Computed values

| Crystal | Space group | Case | Functional | Calculated E_g [eV] | expt. |
|---|---|---|---|---|---|
| Al3GaBAs5 | R3m, no. 160 | -1.5% (0001) biaxial strain | HSE06 | 1.00 | - |
| LiTaIrAl | F-43m | - | HSE06 | 1.09 | - |
| InY3N | Pm-3m, no. 221 | +2.25% (001) biaxial strain | AM05 | 0.00 | - |
| PtRu | Pmmn, no. 59 | - | PBEsol | 0.00 | - |
| ordered InP0.2As0.8 | I-4m2, no. 119 | - | r2SCANh | 0.63 | - |
| AgRbBr2 | R-3m, no. 166 | - | HSE06 | 3.54 | - |
| TiHf2Te6 | C2/m, no. 12 | - | HSE12 | 0.00 | - |
| CaBa2B2Te2Se4 | P-1, no. 2 | - | HLE16 | 2.07 | - |
| KHI2 | C2/c | - | LDA | 3.44 | - |
| magnesium aluminium oxide spinel | Fd-3m, no. 227 | +2% uniaxial deformation along [110] | HISS | 8.19 | - |
| ordered Sn0.125Si0.875 | Cm, no. 8 | +1.6% (001) biaxial strain | SCAN | 0.48 | - |
| ordered AlP0.8Sb0.2 | I-4, no. 82 | -4.5% (001) biaxial strain | B1WC | 1.72 | - |
| Mg2HgZnS4 | I-42m | - | LDA | 1.53 | - |
| CuAuV2 | P4mm, no. 99 | - | AM05 | 0.00 | - |
| Co2SbAsTe2 | P21, no. 4 | - | HSE06 | 0.86 | - |
| LiInO2 | R3m | - | HSE06 | 3.70 | LiInO2 (I41/amd): optical gap = 4.0 eV (from a Tauc plot, at an unstated temperature, by diffuse reflectance, on a powder) |
| Tl4H4TeSe3 | P1, no. 1 | - | PBEsol+D3(BJ) | 0.44 | - |
| Ba3P2O2Te6 | P-3m1 | - | HSE03 | 0.28 | - |
| In3P2As | P-3m1, no. 164 | -1% uniaxial deformation along [0001] | HSE06 | 0.00 | - |
| 18R-zinc monosulfide | - | - | DSH | 3.99 | ZnS (β (cubic)): band gap = 3.6 eV (direct) |
| CrB-type tantalum monoboride | - | +1.6% (001) biaxial strain | r²SCAN | 0.00 | unstrained TaB (Cmcm): band gap = 0 eV (a metal, no gap) |
| yttrium oxytelluride | I4/mmm, no. 139 | - | WC | 1.03 | - |
| ZnCd2Mg3Te6 | P3m1, no. 156 | - | LMBJ | 2.06 | - |
| ordered Mg0.25Cd0.5Zn0.25Se | P-42m, no. 111 | - | HSEsol | 2.08 | - |